Within rVV10, 2H-WSe2 (+3.6% [11-20]/[1-100] shear strain) (remark: without LO-TO splitting) is found to have a highest-frequency Γ mode without LO–TO splitting of 289 1/cm. In the lab, unstrained WSe2 (P63/mmc) shows a highest zone-centre phonon of 310 cm⁻¹ (resonant Raman scattering). Bi2OS2 (P4/nmm, No. 129) was studied in LAK, where its calculated energy gap equals 1.4 eV. As measured, it has an optical gap of 0.99 eV (from a Tauc plot that assumes a direct transition, at an unstated temperature, by diffuse reflectance, on a powder). Within HSE06 hybrid DFT, YLaLiNaTe4 (P2/m, No. 10) is found to have a calculated energy gap of 1.8 eV. MoPtAl2 (P4/mmm) (on the lattice of MoCuAl2) was studied in optB88-vdW, where its mean density of states in a window of roughly ±0.2 eV centred on E_F equals 0.750 states/eV per atom and its average band velocity magnitude at E_F equals 2.885 10⁵ m/s. Ag2ZnSiS4 (Pc) (-1.5% biaxial strain in the (010) plane) was studied in HSE06 hybrid DFT, where its calculated energy gap equals 3.0 eV. Experimentally, unstrained Ag2ZnSiS4 (Pc) has an optical gap of 3.28 eV. MoLi3O3F3 (R3, No. 146) (P = 4.5 GPa) was studied in DFT (PBEsol), where its calculated energy gap equals 4.1 eV. Within HSE06 hybrid DFT, MgZn4Se2Te3 (R3m) (-2% uniaxial strain along [1-100]) (remark: without LO-TO splitting) is found to have a highest-frequency Γ mode without LO–TO splitting of 305 1/cm. NiFeTiSi2 (I-4m2, No. 119) was studied in HSE06 hybrid DFT (remark: without LO-TO splitting), where its highest-frequency Γ mode without LO–TO splitting equals 565 1/cm. Within r2SCAN meta-GGA, Bi2IrLiO6 (R3, No. 146) is found to have a lattice parameter a of 5.601 Å, a unit-cell parameter c of 13.94 Å, a density of 9.378 g/cm³, a ⟨d_NN⟩ of 2.055 Å, a smallest first-neighbour distance of oxygen of 1.978 Å and a distance from O to its farthest first-shell neighbor of 2.030 Å. Pd2LaMgGe (I-4m2, No. 119) was studied in MACE-MPA-0 (machine-learned potential), where its elastic stiffness coefficient c44 equals 22.28 GPa, its Voigt-Reuss-Hill Poisson ratio ν_VRH equals 0.411, its polycrystalline longitudinal sound velocity equals 3.612 km s⁻¹, its transverse elastic wave velocity in the polycrystal equals 1.402 km s⁻¹ and its Debye temperature derived from elastic moduli equals 172.6 K. Within PBEsol+DMFT, Ni2IrRu3 (P3m1, No. 156) is found to have a largest local d moment surviving at long times in the paramagnet of 0.214 μB, a maximum equal-time d-shell moment of 1.578 μB and a quasiparticle mass renormalisation of 1.438. Within DFT (PBEsol), Al3Ga2N5 (R3m, No. 160) (remark: without LO-TO splitting) is found to have a highest-frequency Γ mode without LO–TO splitting of 825 1/cm. HgLiN (R3m, No. 160) (keeping the LiCdN lattice) was studied in DFT-LDA, where its mean density of states in a window of roughly ±0.2 eV centred on E_F equals 0.184 states/eV per atom. PdSe (P4_2/mmc, No. 131) (P = 3 GPa) was studied in DFT (PBEsol), where its lattice parameter a equals 3.581 Å, its unit-cell parameter c equals 6.443 Å, its density equals 7.454 g/cm³, its ⟨d_NN⟩ equals 2.408 Å, its smallest first-neighbour distance of palladium equals 2.408 Å and its distance from Pd to its farthest first-shell neighbor equals 2.408 Å. Measurements on PdSe (P42/m) at ambient pressure find a density of 7.8 g/cm³. Within r²SCAN+rVV10, Cd3TeS2 (C2) is found to have a formation energy from the elements of -0.6 eV/atom. Within r2SCAN meta-GGA, Ga2AlZn3Y6 (Immm, No. 71) (uniaxially strained by +3.6% along [001]) is found to have a cell volume per atom of 23 Å³ per atom.